DFT results

| crystal | symmetry | system | method | remark | result | observed |
|---|---|---|---|---|---|---|
| RuMn2C6As6 | P-31m | - | r2SCAN+SOC | - | maximum atom-resolved spin moment 4.242 μB; maximum absolute m_orb over all atomic sites 0.009 μB | - |
| FeRbSe2 | C2/c | +1.6% biaxial strain in the (010) plane, other dimensions held | LDA | - | maximum atom-resolved spin moment 2.940 μB | unstrained FeRbSe2 (C2/c): ordered moment = 2.66 μB (for Fe, by neutron diffraction) |
| CrRb2Br4 | I4/mmm | on the lattice of Rb2CrCl4 | HSE06 | - | maximum atom-resolved spin moment 3.675 μB | - |
| hexagonal Gd2O2S | P-3m1 | - | RS-DDH | - | maximum atom-resolved spin moment 6.929 μB | ordered moment = 6.78 μB (powder, for Gd, 1.8 K, magnetisation plateau above 12 T) |
| SnMnNa2S4 | I-4 | +3% biaxial strain in the (001) plane, other dimensions held | PBE0 | - | maximum atom-resolved spin moment 4.492 μB | - |
| V4I3Br5 | Cm | - | r2SCAN+rVV10 | not the ground state | maximum atom-resolved spin moment 2.728 μB; ΔE_mix vs. P-3m1 VI2 and P-3m1 VBr2 12.40 meV atom⁻¹ | - |
| CaV2O4 | Fd-3m | - | r2SCAN+rVV10 | - | maximum atom-resolved spin moment 1.660 μB | CaV2O4 (antiferromagnetic low-temperature phase, P21/c): ordered moment = 1.06 μB (for V, neutron powder diffraction) |
| V3Ba2O9 | P21 | - | BEEF-vdW | - | maximum atom-resolved spin moment 0.936 μB | - |
| VMoSe4 | P-6m2 | - | BEEF-vdW | - | maximum atom-resolved spin moment 1.017 μB | - |
| Fe2AgIO6 | R3 | - | MVS | - | maximum atom-resolved spin moment 4.004 μB | - |
| Cd4MnSeTe4 | R3m | - | r²SCAN | not the ground state | maximum atom-resolved spin moment 4.578 μB | - |
| PuCl3 | P63/m | +3% biaxial strain in the (0001) plane | PBEsol | - | maximum atom-resolved spin moment 4.734 μB; strain energy 6.382 meV atom⁻¹; mean in-plane stress (negative in compression) 1.279 GPa | - |